First-principles data

Ge2Sb2Te5 (space group #8), +1.2% biaxial strain in the (100) plane by r²SCAN → atomic volume 32.4 Å³/atom
calcium lead silicide (Ca2Pb3Si3) (space group #115) by PET-MAD-S 1.6 (machine-learned potential) → atomic volume 24.1 Å³/atom
molybdenum rhenium selenide (MoReSe4) (space group #8) by PBE+D3(BJ) → atomic volume 19.6 Å³/atom
Nb4BPTe2 (space group #164) by PET-OMat-S (machine-learned potential) → atomic volume 18.3 Å³/atom
zinc-blende ZnS, -1.5% biaxial strain in the (110) plane by Stillinger-Weber (force field) → atomic volume 19.5 Å³/atom [experimental value: unstrained ZnS (F-43m): volume = 20.51 Å³/atom (diffraction)]
MgZnO2 (space group P3m1) by RPBE → atomic volume 12.7 Å³/atom
TaNbN2 (space group Imm2) by r²SCAN → atomic volume 10.8 Å³/atom
W5Mo3 (space group P2), at 16 GPa by r²SCAN → atomic volume 15.1 Å³/atom